Calculated properties

crystal & symmetry & system & theory & result & lab value \\
\hline
tetragonal BaO2 & I4/mmm & - & GW (G0W0@PBE) & calculated band gap 4.0 eV & - \\
delta′-NbN & P6$_3$/mmc & (0001)-plane biaxial strain: -0.5% & GGA-PBE & density of states within about 0.2 eV of the Fermi level 0.193 states/eV per atom; mean Fermi velocity 4.693 10⁵ m/s; energy relative to the unstrained cell 1.253 meV/atom; mean in-plane stress, positive in tension -3.768 GPa & - \\
CrTaC2 & P4/mmm & - & MACE-MPA-0 (machine-learned potential) & elastic constant C44 127.5 GPa; Poisson's ratio (Hill average) 0.277; longitudinal speed of sound in a polycrystal 6.805 km/s; transverse speed of sound in a polycrystal 3.783 km/s; elastic Debye temperature 582.0 K & - \\
SnGeSi$_2$O$_8$ & Pm & - & HSE06@PBE & calculated band gap 4.2 eV & - \\
Hf2GeSiTe2 & P-4m2 & +3% biaxial strain in the (001) plane, other dimensions held & GGA-PBEsol & mean distance to the nearest neighbour 2.828 Å; shortest distance from Si to its first shell of neighbours 2.696 Å; longest distance from Si to its first shell of neighbours 2.831 Å & - \\
chalcopyrite BeSiN$_2$ & I$\bar{4}$2d & - & GGA-PBEsol & electron effective mass 0.35 m_e & - \\
CdCu$_3$SnSiO$_8$ & R3m & - & GGA-PBEsol & density 6.120 g/cm³; mean distance to the nearest neighbour 1.863 Å; lattice constant a 5.772 Å; lattice constant c 16.30 Å; mean distance from the Cu site to its 6 nearest neighbours 2.159 Å & - \\
NbAs & I4$_1$md & (001)-plane biaxial strain: +2% & GGA-PBE & volume 18 Å³/atom & unstrained NbAs (I41md): volume 17.39 Å³/atom (diffraction) \\